Calculated properties

PET-OMat-S (machine-learned potential) gives MnCu3 [P4/mmm, No. 123] (remark: not the ground state) a shear modulus (Hill average) of 42.46 GPa, a Young's modulus (Hill average) of 113.3 GPa, an elastic constant C11 of 156.7 GPa, an elastic constant C12 of 67.13 GPa, an elastic constant C13 of 110.5 GPa and an elastic constant C33 of 148.6 GPa.

SCAN gives Mg2CdZnO4 [P3m1, No. 156] (10% unlike-species pairs, P3m1 ordering) (remark: doubtful: it includes the strain energy of another functional's geometry) an energy relative to the P3m1 order with 20% unlike pairs of 5.007 meV/atom.

DFT-LDA gives GeBi2Te4 [R-3m] (-1% biaxial strain in the (0001) plane) (remark: doubtful) a mean electron effective mass of 0.11 electron masses.

SevenNet-0 (machine-learned potential) gives MnS [P6_3/mmc, No. 194] a volume of 16.9 Å³ per atom. When MnS (F-43m) is measured, the volume is 21.95 Å³/atom (diffraction).